DFT results

HSE06 gives Al$_{3}$Ga$_{2}$In$_{3}$As$_{8}$ in P222, No. 16 a calculated largest energy gap near the Fermi level of 1.376 eV and a calculated electronic gap between occupied and empty levels of 1.376 eV. HSE06 predicts that substitutional Pd on the Pb site (6-fold site) in Pb$_{3}$O$_{4}$ in P4$_{2}$/mbc, No. 135 (1 in 12) has a calculated largest energy gap near the Fermi level of 2.214 eV and a calculated electronic gap between occupied and empty levels of 2.214 eV. As measured, undoped Pb3O4 (red lead, P42/mbc) has a band gap of 2.14 eV. GW (G0W0@r²SCAN) predicts that Fe substituting for In in rock-salt InN in Fm-3m (1 in 16) has a calculated largest energy gap near the Fermi level of 0.438 eV and a calculated electronic gap between occupied and empty levels of 0.438 eV. Experimentally, undoped InN (P63mc) has a band gap of 0.7 eV (photoluminescence). TPSSh gives 2H-SiC in P6$_{3}$mc, No. 186 a calculated largest energy gap near the Fermi level of 2.874 eV and a calculated electronic gap between occupied and empty levels of 2.874 eV. Experimentally, SiC (P63mc) has a band gap of 3.33 eV (2H, indirect). PBE0 gives ZnSnSe$_{2}$ in Pmmn, No. 59 a calculated largest energy gap near the Fermi level of 1.083 eV and a calculated electronic gap between occupied and empty levels of 1.083 eV. r²SCANh predicts that a neutral vacancy on the Sr sublattice in NbCrSr$_{2}$O$_{6}$ in C2/m, No. 12 (30-atom cell) (remark: not the ground state) has a calculated largest energy gap near the Fermi level of 1.780 eV, a calculated electronic gap between occupied and empty levels of 0.000 eV, a total spin moment m$_{s}$ of the cell of 7 μ_B and a maximum site-projected spin moment of 2.133 μ_B. In the lab, undoped NbCrSr2O6 (Fm-3m) shows a band gap of 2.36 eV (diffuse reflectance). DSH gives substitutional Bi on the Se site (site 1 of 6) in ordered CdSe$_{0.75}$Te$_{0.25}$ in P3m1, No. 156 (1 in 18) (remark: doubtful: a hybrid seldom loses a moment, so this one has probably kept a false state from its start) a calculated largest energy gap near the Fermi level of 0.788 eV, a calculated electronic gap between occupied and empty levels of 0.000 eV, a total spin moment m$_{s}$ of the cell of 0.000 μ_B and a maximum site-projected spin moment of 0.000 μ_B. HSE06 gives In substituting for Sn in Ca2SnO4 in Imma (1 in 4) a calculated largest energy gap near the Fermi level of 3.275 eV, a calculated electronic gap between occupied and empty levels of 0.323 eV, a total spin moment m$_{s}$ of the cell of 1 μ_B and a maximum site-projected spin moment of 0.271 μ_B. As measured, undoped Ca2SnO4 (Pbam) has a band gap of 5.05 eV. HSE06 gives a neutral Ar interstitial defect in ordered In$_{0.5}$Al$_{0.5}$Se in Cc, No. 9 (32-atom cell) a calculated largest energy gap near the Fermi level of 0.806 eV and a calculated electronic gap between occupied and empty levels of 0.806 eV. PBE0 predicts that substitutional Ga on the B site (site 2 of 2) in Al$_{2}$B$_{3}$N$_{5}$ in I-4m2, No. 119 (16.7% Ga) has a calculated largest energy gap near the Fermi level of 4.721 eV and a calculated electronic gap between occupied and empty levels of 4.721 eV. HSE06 gives substitutional C on the N site (site 2 of 3) in ordered Ga$_{0.4}$Al$_{0.6}$N in C2/m, No. 12 (1 in 20) a calculated largest energy gap near the Fermi level of 2.918 eV, a calculated electronic gap between occupied and empty levels of 0.000 eV, a total spin moment m$_{s}$ of the cell of 1 μ_B and a maximum site-projected spin moment of 0.298 μ_B. In the lab, Ga0.4Al0.6N (alloy, wurtzite, P63mc) shows a band gap of 4.72 eV (film, 295 K, optical transmission). HISS predicts that a neutral Hg vacancy (next to 2 Se and 2 Te) in Hg3SSeTe in Imm2 (30-atom cell) has a calculated largest energy gap near the Fermi level of 0.854 eV and a calculated electronic gap between occupied and empty levels of 0.854 eV. DSH predicts that a neutral Cl self-interstitial in InNa$_{3}$Cl$_{6}$ in R3, No. 146 (30-atom cell) has a calculated largest energy gap near the Fermi level of 4.715 eV, a calculated electronic gap between occupied and empty levels of 4.715 eV, a total spin moment m$_{s}$ of the cell of 1 μ_B and a maximum site-projected spin moment of 0.467 μ_B. AM05 gives substitutional Si on the C site (site 1 of 3) in Ag$_{2}$CO$_{3}$ in P-6, No. 174 (1 in 6) a calculated largest energy gap near the Fermi level of 0.213 eV and a calculated electronic gap between occupied and empty levels of 0.213 eV. Measurements on undoped Ag2CO3 (monoclinic, P21/m) find a band gap of 2.5 eV. optB88-vdW+U predicts that Mn substituting for Sn (site 2 of 2) in SnS2 in R-3m (1 in 12) has a calculated largest energy gap near the Fermi level of 0.569 eV and a calculated electronic gap between occupied and empty levels of 0.569 eV. As measured, SnS2 (P-3m1) has a band gap of 2.1 eV (n-type). HSE06 gives substitutional Cu on the Mg site in ordered Mg$_{0.25}$Hg$_{0.75}$S in P-43m, No. 215 (1 in 4) a calculated largest energy gap near the Fermi level of 1.004 eV and a calculated electronic gap between occupied and empty levels of 0.000 eV. HISS gives a sheet of ZrHf$_{2}$S$_{4}$Se$_{2}$ a calculated largest energy gap near the Fermi level of 2.195 eV and a calculated electronic gap between occupied and empty levels of 2.195 eV. HSE06 gives Cd$_{3}$K$_{3}$OCl$_{8}$ in P1, No. 1 (middle pair) (remark: doubtful) a calculated largest energy gap near the Fermi level of 2.705 eV. GAM predicts that ordered InSe$_{0.75}$S$_{0.25}$ in P-6m2, No. 187 has a calculated largest energy gap near the Fermi level of 0.627 eV and a calculated electronic gap between occupied and empty levels of 0.627 eV. r2SCAN gives a neutral vacancy on the F sublattice in MnCaF$_{6}$ in P312, No. 149 (24-atom cell) a calculated largest energy gap near the Fermi level of 1.883 eV and a calculated electronic gap between occupied and empty levels of 1.883 eV. HSE06 gives O substituting for F in Rb2CaZnF6 in Fm-3m (1 in 24) a calculated largest energy gap near the Fermi level of 3.925 eV, a calculated electronic gap between occupied and empty levels of 3.060 eV, a total spin moment m$_{s}$ of the cell of 1 μ_B and a maximum site-projected spin moment of 0.742 μ_B. DD-r²SCANH predicts that substitutional Tc on the Re site in ReLi$_{5}$N$_{4}$ in Pmmn, No. 59 (1 in 4) has a calculated largest energy gap near the Fermi level of 4.451 eV and a calculated electronic gap between occupied and empty levels of 4.451 eV. N12 gives substitutional N on the S site in Cu$_{3}$LaS$_{3}$ in R-3, No. 148 (1 in 12) a calculated largest energy gap near the Fermi level of 1.350 eV and a calculated electronic gap between occupied and empty levels of 0.000 eV. MN12-SX predicts that Al$_{4}$Ga$_{3}$P$_{6}$As in Cm, No. 8 has a calculated largest energy gap near the Fermi level of 2.215 eV and a calculated electronic gap between occupied and empty levels of 2.215 eV.